Simulation summary

PBE gives Nb5C2N3 [R-3m] (remark: without LO-TO splitting) a highest optical phonon frequency at Γ of 657 1/cm.

AM05 predicts that Al2In3N6Sc [#157] (-1.6% uniaxial deformation along [11-20]) has a hole conductivity effective mass (directional harmonic mean) of 0.518 m0, an elastic strain energy of 1.784 meV per atom and a uniaxial stress σ (positive in tension) of -2.592 GPa.

PBEsol predicts that Cs2F2GaH4Li [#12] has a lowest Γ-point phonon frequency excluding acoustic modes (imaginary reported as negative) of 50.18 1/cm, an orientationally averaged electronic relative permittivity εr,∞ of 3.202 and an orientationally averaged refractive index in the long-wavelength limit of 1.789.

PBEsol gives Cd2SeTe [#115] (remark: without LO-TO splitting) a highest optical phonon frequency at Γ of 169 1/cm.

PBEsol predicts that AsMn2Na2P [#99] (treated as non-magnetic) has a mean density of states in a window of roughly ±0.4 eV centred on EF of 0.952 states/eV per atom and a total energy relative to the ferromagnetically initialized calculation of 147.8 meV per Mn atom.

PBEsol predicts that BaO6PbZr2 [#25] (+1.6% uniaxial deformation along [001]) has an elastic strain energy of 1.776 meV per atom and a uniaxial stress σ (positive in tension) of 2.341 GPa.

LDA gives GeSi5C5Sn [P3m1] (-1.2% biaxial strain in the (0001) plane) a mean density of states in a window of roughly ±0.4 eV centred on EF of 0.152 states/eV per atom.

revPBE gives a two-dimensional crystal of tungsten diselenide a CBM depth below vacuum of 3.51 eV.

PBE gives CdZnW2O8 [P2] (-1.2% uniaxial strain along [100]) a CBM effective mass of 1.67 m0.

PBE predicts that pyrite-type ruthenium dioxide has a mean density of states in a window of roughly ±0.4 eV centred on EF of 0.491 states/eV per atom.

PBE predicts that HfNb3O8 [Immm] (at 12 GPa) has a mean density of states in a window of roughly ±0.4 eV centred on EF of 0.519 states/eV per atom.

PBE gives AlB2-type zirconium diboride (+1.2% uniaxial deformation along [11-20]) a c-axis lattice parameter of 3.534 Å, a ρ of 6.021 g/cm^3, a mean NN distance of 2.066 Å, a shortest Zr–neighbor distance in the first coordination shell of 2.545 Å, a longest center-to-vertex distance in the Zr coordination polyhedron of 2.555 Å and a strain averaged over the two transverse directions of -0.180 %. Experiment gives unstrained ZrB2 (P6/mmm) a = 3.17, c = 3.53 Å and a density of 6.1 g/cm³ (pore-free).

PBEsol gives ZrGeO4 [I41/a] (+1.5% uniaxial strain along [001]) an elastic strain energy of 1.651 meV per atom and a uniaxial stress σ (positive in tension) of 3.666 GPa.

PBEsol gives SbSe10Ta3 [#99] a formation energy per atom of -0.06 eV atom⁻¹.

PBE gives TiSiO4 [F-43m] a formation energy per atom of -2.92 eV atom⁻¹.

HSE06 gives H3MnNa [#221] ((111) in-plane biaxial strain of -0.75%) (remark: not the ground state) a largest single-site spin moment (m_max) of 4.186 μ_B.

PBE predicts that hafnium oxide [#181] (external pressure of 4 GPa) has a V/N of 16.6 A^3/atom. Experimentally, HfO2 (P21/c) at ambient pressure has a volume of 11.53 Å³/atom (diffraction).

PBEsol predicts that Na3N [P63/mmc] has a calculated VBM–CBM gap of 0.00 eV.

PET-OMAD-S (machine-learned potential) predicts that NbP2 [P6/mmm] has a lowest Γ-point phonon frequency excluding acoustic modes (imaginary reported as negative) of -34.45 1/cm.

MACE-MPA-0 (machine-learned potential) gives Li2MnNb3O8 [#160] a V/N of 12.1 A^3/atom.

SevenNet-l3i5 (machine-learned potential) gives titanium monoselenide [#194] (+2.4% equibiaxial strain in (0001), other strain components zero) (remark: without LO-TO splitting) a highest optical phonon frequency at Γ of 177 1/cm.

HSE06 gives tetragonal bilayer strontium ruthenate a largest single-site spin moment (m_max) of 1.433 μ_B.

PBE predicts that AsBFe2Nd [#63] has a formation energy per atom of -0.40 eV atom⁻¹.

optB88-vdW gives Ge2Pd3Pt2Sn3 [#156] (external pressure of 2 GPa) a calculated VBM–CBM gap of 0.00 eV.